## orthorhombic GeS2 [Fdd2]
vdW-DF-cx results
lattice constant a: 11.754 Å
lattice constant b: 22.509 Å
lattice constant c: 6.881 Å
expt.: a = 11.66, b = 22.34, c = 6.86 Å (diffraction, on the paper's own axes)

## KOH [P21/c]
revTPSS results
lattice constant a: 5.695 Å
lattice constant b: 3.991 Å
lattice constant c: 7.931 Å
cell angle β: 110.84 degrees
expt.: a = 5.947 Å (77 K, neutron powder diffraction, on the paper's own axes)

## tetragonal InTlSe2
r2SCAN+D3 results
elastic constant C33: 84.3 GPa
elastic constant C44: 13.7 GPa
elastic constant C66: 12.7 GPa
expt.: C33 83.54 GPa (single crystal, ultrasonic pulse-echo overlap), C44 11.88 GPa (single crystal, ultrasonic pulse-echo overlap), C66 11.24 GPa (single crystal, ultrasonic pulse-echo overlap)

## B4C [Cm], on the r2SCAN structure
mTASK results
calculated least direct gap: 3.96 eV
expt.: B4C (R-3m): band gap 2.09 eV (boron carbide, exact stoichiometry not stated; later revised value)

## half-Heusler CoZrSb
r2SCAN+rVV10, corrected for spin-orbit coupling results
formation energy: -0.78 eV/atom

## cuprostibite (Cu2Sb)
r2SCAN-L results
volume: 16.5 Å³/atom
expt.: volume 16.28 Å³/atom (diffraction)

## MnCoNiLi3O6 [C2]
PBE+U results
remark: without LO-TO splitting
highest zone-center phonon frequency: 562 cm-1

## nantokite (CuCl)
optB86b-vdW results
TO phonon at Γ: 151 cm⁻¹
expt.: zone-centre TO phonon 165 cm⁻¹ (γ)